PtS (space group P4_2/mmc), biaxially strained by +2% in the (001) plane / DFT (PBEsol) / energy relative to the unstrained cell 7.051 meV/atom / mean in-plane stress, positive in tension 3.126 GPa
Ga5AlN6 (space group Cm), uniaxially strained by -1.2% along [010] / DFT (PBE) / longest distance from N to its first shell of neighbours 1.988 Å / mean transverse strain 0.276 %
K2PtC2 (space group P-3m1) / r2SCAN meta-GGA / density 4.155 g/cm³ / mean distance to the nearest neighbour 2.105 Å / lattice constant a 5.137 Å / lattice constant c 5.198 Å / mean distance from the K site to its 9 nearest neighbours 3.258 Å; vs measured: a = 5.123 Å (298 K, neutron powder diffraction)
Ta2NbN3 (space group P3) / SevenNet-0 (machine-learned potential) / energy of formation -0.96 eV/atom
LaSnPb2 (space group P4/mmm) / DFT (PBEsol) (remark: doubtful) / mean Fermi velocity 5.430 10⁵ m/s
Mg3ScAg4 (space group P4/mmm), P4/mmm atomic arrangement with 33% mixed pairs / PET-MAD-S 1.6 (machine-learned potential) / energy relative to the Im-3m order -21.29 meV/atom
ZnTiNiO4 (space group Imma) / HSE06 hybrid DFT / net moment 0.29 μB/atom
In4Ga3Sb6As (space group R3m) / LAK (remark: doubtful: so small a gap may close between the k-points) / theoretical band gap 0.04 eV
Mg2CdZnO4 (space group P4/mmm) / DFT-LDA / bulk modulus 178 GPa
Nb2RuCu (space group P4/mmm), uniaxially strained by -3% along [001] / r2SCAN meta-GGA / density of states within about 0.2 eV of the Fermi level 0.730 states/eV per atom / mean Fermi velocity 3.073 10⁵ m/s / energy relative to the unstrained cell 4.047 meV/atom / uniaxial stress, positive in tension -2.362 GPa
GaAl3P2As2 (space group Pm), +2.4% uniaxial strain along [001], other dimensions held / DFT-LDA / theoretical smallest direct gap 1.055 eV
VSn3S6Se2 (space group P2/m), biaxially strained by -0.8% in the (001) plane / PBE+D3(BJ) / volume 21.8 Å³/atom
CoAu3AgCd3 (space group P4mm), uniaxially strained by -1.6% along [001] / DFT (PBEsol) / density of states within about 0.2 eV of the Fermi level 0.561 states/eV per atom / spin polarisation near the Fermi level -49.27 % / largest spin moment on one atom 1.528 μB
LiIO3 (space group P63), +2% biaxial strain in the (0001) plane / DFT (PBE) / lowest optical phonon at the zone centre (negative if imaginary) 62.64 cm⁻¹ / mean electronic relative permittivity 3.463 / long-wavelength refractive index (mean over directions) 1.861 / birefringence (extraordinary less ordinary index) -0.153; vs measured: unstrained LiIO3 (P63): electronic permittivity = 3.06 (along c, measured optical dielectric tensor), refractive index = 1.86 (single crystal); unstrained LiIO3 (α, P63): size of the birefringence = 0.1406 (single crystal, at 1060 nm)
SrCu2O2 (space group I4_1/amd), biaxially strained by +1.6% in the (001) plane / DFT (PBE) / static permittivity 20.1
cubic perovskite LaAlO3, at a pressure of 9 GPa / HSE06@PBE / theoretical band gap 5.29 eV; vs measured: LaAlO3 (R-3c) at ambient pressure: band gap = 5.6 eV (single crystal, optical measurement)
Cs2CuAlI6 (space group P4/mmm) / revPBE / theoretical band gap 0.00 eV
In2AlGaAsSb3 (space group Amm2) / DFT (PBEsol) / volume 30.2 Å³/atom
Pt2SeTe, sheet / DFT (PBE) (remark: doubtful) / work function 4.54 eV
ordered In0.5Ga0.5S, two-dimensional crystal, uniaxial ΔL/L0 = +1.5% along the in-plane direction orthogonal to a shortest lattice vector / DFT (PBE) / theoretical smallest direct gap 1.947 eV
AuSbSe2 (space group P4mm) / PBE+D3(BJ) (remark: doubtful) / density of states within about 0.2 eV of the Fermi level 0.272 states/eV per atom
K2AgVTe4 (space group Fddd) / AM05 / mean electron mass 1.41 m_e
ordered AuI0.5Br0.5 (space group I4_1md) / r2SCAN+D3(BJ)-ATM / mean electronic relative permittivity 5.083 / long-wavelength refractive index (mean over directions) 2.255
Au, at a pressure of 12 GPa / r2SCAN meta-GGA / theoretical band gap 0.00 eV; vs measured: Au (Fm-3m) at ambient pressure: band gap = 0 eV (a metal, no gap)
ordered Ge0.5Si0.5Sb (space group R3m) / optB88-vdW (remark: doubtful) / density of states within about 0.2 eV of the Fermi level 0.071 states/eV per atom
Si3Ge2Sn (space group P3m1), biaxially strained by -0.5% in the (0001) plane / WC / volume 22.9 Å³/atom
CuCl2 (space group Fm-3m) / PBE+D3 (remark: doubtful: it includes the strain energy of another functional's geometry) / energy of formation -0.07 eV/atom; vs measured: CuCl2 (C2/m): formation enthalpy = -220.1 kJ/mol (298 K)
InF3 (space group Pm-3m), in the ScF3 lattice / PET-MAD-S 1.6 (machine-learned potential) / bulk modulus 139 GPa
NbSSe (space group P-3m1), in the MoSSe lattice / PBE+D3(BJ) / mean distance to the nearest neighbour 2.483 Å / mean distance from the Nb site to its 6 nearest neighbours 2.507 Å
SnO2 (space group P4_2/nmc) / WC (remark: doubtful) / hole mass (harmonic mean over directions) 1.073 m_e
ordered Sn0.5Ge0.5S2 (space group I-4), uniaxially strained by +0.8% along [100] / DFT (PBEsol) / hole mass (harmonic mean over directions) 0.560 m_e / energy relative to the unstrained cell 0.020 meV/atom / uniaxial stress, positive in tension 0.113 GPa
MgScAlO4 (space group R3m), at 8 GPa / PET-OMAD-S (machine-learned potential) / volume 10.3 Å³/atom